crystal  space group  case  theory  remark  result  experiment
Ca4YSe5(0 0 1)  I4/mmm, tetragonal  14.6 Å film  PBEsol  -  surface energy 0.43 J/m2  -
Y3InS  Cmcm, orthorhombic  -  PET-OMat-S (machine-learned potential)  -  bulk modulus 63 GPa  -
Mg2PbSiP4  I-4, tetragonal  -  B3LYP  -  energy of mixing from MgSiP2 and MgPbP2 in the I-42d structure 6.738 meV/atom  -
ordered Cd0.8Hg0.2S0.6Se0.4  R3m, rhombohedral  -  PBEsol  doubtful: the gap is so narrow that the bands may be inverted  hole mass (harmonic mean over directions) 0.124 m_e  -
Ir2Pd3  R-3m  (10-11) surface, 4.7 Å film  PBEsol  -  surface energy 2.33 J/m2  -
ordered NbWGe1.5Si2.5  Pmm2, orthorhombic  neutral niobium antisite on the tungsten site (next to 6 Ge and 4 Si), 24-atom cell  TM  -  density of states within about 0.4 eV of the Fermi level 0.269 states/eV per atom  -
La4Sn3  I-43d  -  optB88-vdW  -  density of states within about 0.4 eV of the Fermi level 0.687 states/eV per atom  -
ordered Al3Te3.5Se0.5  Pm, monoclinic  -  SG4  doubtful: it includes the strain energy of another functional's geometry  energy of mixing from Al3Se4 and Al3Te4 in the R-3m structure 19.31 meV/atom  -
ordered Mg0.4Cd0.2Zn0.4S  I-4m2, tetragonal  -  MACE-MPA-0 (machine-learned potential)  -  shear modulus (Hill average) 22.29 GPa; Young's modulus (Hill average) 59.54 GPa; elastic constant C11 100.4 GPa; elastic constant C12 29.64 GPa; elastic constant C13 51.71 GPa; elastic constant C33 76.96 GPa  -
ordered Si2Se0.25S0.75  Cm, monoclinic  -  BEEF-vdW  -  formation energy -0.24 eV/atom  -
BaCa2Sn  Cmcm, orthorhombic  -  r2SCAN  -  computed band gap 0.00 eV  -
Zr6AgIn  Pm-3, cubic  -  optB88-vdW  -  density of states within about 0.4 eV of the Fermi level 1.020 states/eV per atom  -
Ba8Sb3AsH4  I4mm, tetragonal  -  RS-DDH  -  computed band gap 1.21 eV  -
Ag3SiTe4(1 0 0)  I-42m, tetragonal  15.4 Å film  HSE06  -  computed band gap 0.00 eV  -
HfTi4N4  I4/m, tetragonal  neutral vacancy on the titanium sublattice, 36-atom cell  r2SCAN+SOC  -  density of states within about 0.4 eV of the Fermi level 0.403 states/eV per atom  -
TaNi7As2  I4/mmm, tetragonal  neutral vacancy on the tantalum sublattice, 50-atom cell, from the pure elements  MACE-MPA-0 (machine-learned potential)  -  formation energy 2.66 eV  -
HfPdSi  P31m, trigonal  neutral vacancy on the silicon sublattice (next to 3 Hf and 6 Pd), 27-atom cell, from the pure elements  WC  doubtful: it includes the strain energy of another functional's geometry  formation energy 1.94 eV  -
ordered Ga0.5Al0.5P  P3m1, trigonal  neutral hydrogen in an interstitial position, 36-atom cell, from the pure elements  PBEsol  -  formation energy 1.75 eV  -
Zr5C4N  Immm  -  SCAN+rVV10  doubtful: it includes the strain energy of another functional's geometry  formation energy -1.29 eV/atom  -
VCo3Ga2  P4/mmm  (110) surface, 7.6 Å film  r2SCAN  doubtful: the cells may be in different spin or electronic states, so their differences needn't come from the stated change  surface energy 2.11 J/m2  -
CaPt4Ag  F-43m, cubic  neutral hydrogen in an interstitial position, 24-atom cell  PBEsol  -  density of states within about 0.4 eV of the Fermi level 0.536 states/eV per atom  -
SrCu2GeS4  P3_221, trigonal  neutral sulfur antisite on the copper site, 24-atom cell, from the pure elements  r2SCAN  -  formation energy 1.73 eV  -
ZnTe  P6422  As substituting for Zn, 1 in 12  HSE06  -  lattice constant a 4.306 Å; lattice constant c 9.875 Å; mean distance from the doped site to its 4 nearest neighbours 2.869 Å; change in volume per atom 1.499 %  -
PtAu4  I4/m, tetragonal  -  BEEF-vdW  -  density of states within about 0.2 eV of the Fermi level 0.322 states/eV per atom  -
SrYO  C2/m  (110) surface, 7.8 Å film  HISS  doubtful: it includes the strain energy of another functional's geometry  surface energy 0.61 J/m2  -
tetragonal perovskite potassium metaniobate  -  -  r2SCAN-L  -  volume 13.0 Å³/atom  volume 12.98 Å³/atom (diffraction)
RuPt  P4/mmm, tetragonal  neutral vacancy on the platinum sublattice, 32-atom cell  r2SCAN  -  mean outward shift of the defect site's first shell of neighbours -0.060 Å; largest shift of a host atom 0.088 Å  -
Mg3Sc3Rh2  P-62m, hexagonal  neutral scandium antisite on the magnesium site, 24-atom cell, from the pure elements  r2SCAN  -  formation energy 0.25 eV  -
SrCuAs  P63/mmc  Zn substituting for Cu, 1 in 8  PBEsol  -  density of states within about 0.4 eV of the Fermi level 0.301 states/eV per atom  -
ordered HfZr0.5Ti0.5N(0 1 0)  Amm2, orthorhombic  7.5 Å film  LDA  -  density of states within about 0.2 eV of the Fermi level 0.870 states/eV per atom  -
Fe3Ge(1 1 0)  Fm-3m, cubic  8.0 Å film  PBEsol+SOC  -  magnetic moment 1.68 μB/atom  -
ordered Hf0.25Zr0.5Ti0.25S2  -  neutral vacancy on the sulfur sublattice (site 1 of 8) in a sheet, 36-atom cell, from the pure elements  HSE06  doubtful: it includes the strain energy of another functional's geometry  formation energy 3.34 eV  -